{"compound": "ordered In0.5Ga0.5S", "space_group": "R3m", "method": "revPBE", "remark": "doubtful: it includes the strain energy of another functional's geometry", "ΔHf [eV atom⁻¹]": -0.50}
{"compound": "WCrSe4", "space_group": "P-6m2", "method": "PBE", "electron band mass [mₑ]": 1.42}
{"compound": "ordered In0.4Ga0.6N", "space_group": "C2", "method": "PBEsol", "unit-cell parameter a [Å]": 10.41, "b-axis lattice constant [Å]": 4.696, "length of lattice vector c [Å]": 7.373, "ρ [g/cc]": 6.574, "mean NN distance [Å]": 1.990, "angle between the a and c axes of the conventional cell [deg]": 134.5}
{"compound": "CuAlI3Br", "space_group": "Cm", "system": "pressurized to 1.5 GPa", "method": "LDA", "average volume per atom [A^3/atom]": 26.8}
{"compound": "beta-cuprous mercuric iodide", "space_group": "I-42m", "system": "-2.4% uniaxial deformation along [110]", "method": "PBE", "⟨ε⊥⟩ [%]": 0.643}
{"compound": "SrNi2As2", "space_group": "I4/mmm", "system": "+1% equibiaxial strain in (001)", "method": "PBE", "unit-cell parameter a [Å]": 4.196, "length of lattice vector c [Å]": 10.38, "ρ [g/cc]": 6.446, "mean NN distance [Å]": 2.570, "minimum distance from Sr to its nearest neighbors [Å]": 3.307, "first-shell Sr bond distance (max.) [Å]": 4.196, "experiment": "unstrained SrNi2As2 (ThCr2Si2-type collapsed tetragonal, I4/mmm): a = 4.148, c = 10.231 Å (single crystal, 300 K, single-crystal XRD)"}
{"compound": "K2As2SnS6", "space_group": "P-3", "system": "with the lattice vectors of Tl2As2SnS6", "method": "PBE", "calculated band gap Eg [eV]": 1.01, "experiment": "unstrained K2As2SnS6 (P-3): band gap = 1.89 eV (powder, diffuse reflectance)"}
{"compound": "Y2HfTiO7", "space_group": "Cm", "system": "-0.5% equibiaxial strain in (100)", "method": "PBEsol", "remark": "doubtful: the k-points may have missed a band edge, or a crossing of bands", "electron band mass [mₑ]": 3.62}
{"compound": "ordered Mg0.4Zn0.6S0.8Se0.2", "space_group": "R3m", "method": "PET-OMat-S (machine-learned potential)", "bulk modulus [GPa]": 59}
{"compound": "In2AlSb3", "space_group": "I-4m2", "method": "PBE+D3", "remark": "doubtful: the gap is so narrow that the bands may be crossed or inverted", "calculated Eg (direct) [eV]": 0.129}
{"compound": "CuSnO2", "system": "sheet, +1.6% biaxial strain in its plane", "method": "PBEsol", "mean NN distance [Å]": 2.021, "thickness d from the bottommost to the topmost atom [Å]": 1.470, "minimum distance from O to its nearest neighbors [Å]": 1.946, "first-shell O bond distance (max.) [Å]": 1.946}
{"compound": "Sb2SeTe2", "system": "2D sheet, uniaxial strain εxx = +1.5%, x ∥ shortest lattice vector", "method": "r²SCAN", "mean NN distance [Å]": 2.948, "thickness d from the bottommost to the topmost atom [Å]": 7.213, "minimum distance from Sb to its nearest neighbors [Å]": 2.797, "first-shell Sb bond distance (max.) [Å]": 3.186, "transverse in-plane strain ε_trans [%]": -0.467}